Calculated properties

According to r2SCAN meta-GGA, Pb2AcBr2F5 (space group C2/m) has a theoretical band gap of 3.68 eV. At the r2SCAN+rVV10 level, TlNbSe<sub>2</sub> (space group P-6m2) shows an E<sub>f</sub> of -0.82 eV per atom. According to an estimate of Ce³⁺'s light (r2SCAN+U ΔSCF and a learned potential's force constants, scaled to measurement), SrMg<sub>2</sub>Al<sub>2</sub>N<sub>4</sub> (space group P4/m) (site: Sr2) has an estimated Ce³⁺ 5d–4f photoluminescence (PL) energy of 2.06 eV. According to rev-vdW-DF2, Lu<sub>2</sub>Se<sub>2</sub>S (space group R-3m) has a magnetic moment per atom of 0.00 μB/atom. At the r2SCAN+rVV10 level, OsSbS (space group P21/c) shows an elastic shear modulus of 110 GPa and a Young's modulus (Y) of 271 GPa. At the r2SCAN meta-GGA level, Ni<sub>8</sub>Cu<sub>3</sub>In<sub>4</sub>Sn<sub>4</sub> (space group Amm2) shows a magnetic moment per atom of 0.00 μB/atom. At the r2SCAN meta-GGA level, BaNiO2 (space group Cmcm) shows a theoretical band gap of 0.85 eV. At the r2SCAN+rVV10 level, InAlF<sub>6</sub> (space group R-3) shows an elastic shear modulus of 40 GPa and a Young's modulus (Y) of 90 GPa. At the r2SCAN+rVV10 level, Cs<sub>2</sub>SiTe<sub>3</sub> (space group C2/m) shows an E<sub>f</sub> of -0.84 eV per atom. At the r2SCAN meta-GGA level, Tl<sub>2</sub>Si<sub>2</sub>O<sub>7</sub> (space group C2/m) shows a bulk modulus B of 143 GPa. According to DFT (PBEsol), BaLa<sub>9</sub>Al<sub>2</sub>N<sub>8</sub> (space group P4mm) has a ρ(300 K) of 94.4 μΩ cm. According to r2SCAN meta-GGA, 2H-WS<sub>2</sub>(0001) surface has an ionization potential of 5.60 eV. Experimentally, WS2 (R3m) has an ionisation energy of 5.74 eV (film, 1 layer). According to r2SCAN+rVV10, Y<sub>2</sub>Ge<sub>3</sub>Cl (space group Cmcm) has a magnetic moment per atom of 0.00 μB/atom. At the r2SCAN+rVV10 level, CsBO<sub>2</sub> (space group Pnma) shows a ⟨γ⟩_Wulff of 0.38 J m⁻², a percentage area of the main crystallographic form in the equilibrium habit of 44 %, a particle flatness (Wulff model) of 1.43, a Wulff shape elongation of 1.98, an ECS sphericity of 0.82 and an energy of formation for a particle 5 nanometres in size of -2.367 eV per atom. At the r2SCAN meta-GGA level, MoCrAl<sub>3</sub>Si (space group Pc) shows an atomic volume of 14.5 A^3/atom. At the an optimally tuned hybrid (PBE-based) level, ZnSn<sub>3</sub>O<sub>7</sub> (space group P-1) shows a tuned SR EXX fraction of 26.3 % and a spread of the Wannier function used for tuning of 0.89 Å². At the r2SCAN+rVV10 level, the (001) surface of Li5Ga2SbSe8 (space group P-42m) shows a γ<sub>surf</sub> of 0.52 J m⁻². According to r2SCAN+rVV10, NbW<sub>2</sub>Se<sub>2</sub>S<sub>3</sub>Cl (space group Pm) has an atomic volume of 19.4 A^3/atom. At the r2SCAN+rVV10 level, K<sub>2</sub>S<sub>3</sub>O<sub>10</sub> (space group P-1) shows a density of 2.46 g/cm³, an energy above the convex hull of competing phases of 6 meV per atom and a cohesive energy of 4.31 eV per atom. At the r2SCAN meta-GGA level, CdAl<sub>6</sub>B<sub>10</sub> (space group P-6m2) shows an atomic volume of 9.8 A^3/atom. At the r2SCAN+rVV10 level, Cs<sub>3</sub>RbPtTe (space group Pmn2<sub>1</sub>) shows an elastic shear modulus of 6 GPa and a Young's modulus (Y) of 16 GPa. According to DFT (PBEsol), TlZrF<sub>7</sub> (space group P2<sub>1</sub>/c) has a density of 5.35 g/cm³. According to r2SCAN meta-GGA, CsCl-type TiIr has a max. atomic moment of 0.46 μB, a spontaneous magnetization of 0.28 T, a magnitude of the spin polarisation P at the Fermi energy of 59 % and a ferromagnetic stabilization energy relative to the lowest competing magnetic order of 19.7 meV per magnetic atom. According to DFT (PBEsol), BaLa<sub>3</sub>Cu<sub>20</sub>Au<sub>4</sub> (space group Pm) has an atomic volume of 15.3 A^3/atom.